Calculated properties

According to RPBE, Cu2Mg Laves phase has an a of 7.1284 Å. Experiment gives it a = 7.044 Å (cubic).
At the HSE06 level, La-doped wurtzite AlN with La on 33.3% of cation sites (fully relaxed Al32La16N48 supercell, one special quasi-random structure) (remark: not checked against measurements) shows a lattice constant a of 3.383 Å and a c-axis length of 5.394 Å.
At the r2SCAN level, titanium-doped Hf0.5Zr0.5O2 in the polar Pca2_1 phase, Ti on 6.25% of cation sites ((111) film, equibiaxial strain 0%, one SQS realization, cell contents Hf15Zr15Ti2O64) (remark: not checked against measurements) shows a lattice constant a of 5.266 Å, a lattice parameter b of 5.029 Å and a c-axis length of 5.062 Å.
According to LDA, polar orthorhombic (Pca21) HfO2 with Ce on 6.25% of the cation sites ((111) film at +2% biaxial strain, one quasi-random Hf30Ce2O64 cell) (remark: not checked against measurements) has a lattice constant a of 5.243 Å, a lattice parameter b of 5.051 Å and a c-axis length of 5.061 Å.
According to r2SCAN, Zn/Hf co-substituted wurtzite GaN with cation-site fractions of 16.7% Zn and 16.7% Hf ((0001) film, equibiaxial strain +2%, one SQS realization, cell contents Ga32Zn8Hf8N48) (remark: not checked against measurements) has a lattice constant a of 3.331 Å and a c-axis length of 5.141 Å.
At the r2SCAN level, trigonal Cu2ZrP2 (P-3m1, No. 164) shows an a of 3.800 Å and a unit cell dimension c of 6.158 Å.
According to r2SCAN, MoPt (Pmma) has an a of 4.4761 Å, a b of 2.7304 Å and a unit cell dimension c of 4.9521 Å. As measured, it has a = 4.475, b = 2.729, c = 4.914 Å (on the paper's own axes).
At the LDA level, calcium-doped ZnO, hexagonal BN-like polymorph with planarity enforced, 4.17% cation-site doping (fully relaxed Zn46Ca2O48 supercell, one special quasi-random structure) (remark: not checked against measurements) shows a lattice constant a of 3.392 Å and a c-axis length of 4.429 Å.
According to LDA, rock salt Al0.67Sc0.33N with B on 12.5% of the cation sites (stress-free, one quasi-random Al26Sc16B6N48 cell) (remark: not checked against measurements) has a lattice constant a of 4.188 Å.
According to r2SCAN+rVV10, Zn/Hf co-substituted wurtzite GaN with cation-site fractions of 8.33% Zn and 8.33% Hf ((0001) film, equibiaxial strain 0%, one SQS realization, cell contents Ga40Zn4Hf4N48) (remark: not checked against measurements) has a lattice constant a of 3.220 Å and a c-axis length of 5.191 Å.
At the r2SCAN+rVV10 level, rutile TiO2 with 2 In for Ti and 2 Sb for Ti in 8 formula units (lowest arrangement found, stress-free, space group C2/m, the ideal rutile cell's axes a ≤ b) (remark: not checked against measurements) shows an a of 4.671 Å, a b of 4.671 Å, a cell length c of 3.088 Å, a volume per f.u. of 33.69 Å^3 and a largest absolute difference between a cell angle and 90° of 0.6 degrees.
According to PBEsol, polar orthorhombic (Pca21) HfO2 with Ti on 12.5% of the cation sites ((111) film at -2% biaxial strain, one quasi-random Hf28Ti4O64 cell) (remark: not checked against measurements) has a lattice constant a of 5.158 Å, a lattice parameter b of 4.941 Å and a c-axis length of 4.980 Å.
At the r2SCAN level, polar orthorhombic (Pca21) ZrO2 with La on 12.5% of the cation sites and compensating vacancies on 3.12% of the O sites ((001) film, equibiaxial strain 0%, one SQS realization, cell contents Zr28La4O62) (remark: not checked against measurements; the polar phase is strongly distorted) shows a lattice constant a of 5.296 Å, a lattice parameter b of 5.150 Å and a c-axis length of 5.208 Å.
According to LDA, layered hexagonal (held flat) GaN with Sc on 25% of the cation sites, with the dopants confined to every second basal plane (stress-free, Ga36Sc12N48 cell) has a lattice constant a of 3.398 Å and a c-axis length of 4.494 Å.
According to r2SCAN+rVV10, anatase TiO2 with 1 Mg for Ti and 1 O vacancy in 8 formula units (lowest arrangement found, stress-free, space group Cm, the ideal anatase cell's axes a ≤ b) (remark: not checked against measurements; the anatase cell is probably only metastable) has an a of 3.725 Å, a b of 3.865 Å, a cell length c of 9.839 Å, a volume per f.u. of 35.39 Å^3 and a largest absolute difference between a cell angle and 90° of 1.9 degrees.
At the PBEsol level, rock-salt MgO ((111) film at -2% biaxial strain, space group R-3m, pseudocubic axes a ≤ b ≤ c) (remark: not checked against measurements) shows an a of 4.165 Å, a b of 4.165 Å, a cell length c of 4.165 Å, a volume per f.u. of 18.05 Å^3 and a largest absolute difference between a cell angle and 90° of 1.1 degrees.